Computed values

Formula  Space group  Case  Functional  Remark  Result  observed
monoclinic MnSbO<sub>3</sub>  No. 15  spins alternating (100) planes  r²SCAN  doubtful: it includes the strain energy of another functional's geometry  energy relative to the ferromagnetic start 82.68 meV per Mn atom  -
trigonal magnesium silicon nitride  No. 156  -  GW (G0W0 from PBE)  -  computed smallest direct gap 2.939 eV  MgSiN2 (Pna21): smallest direct gap 6.35 eV (film, optical transmittance)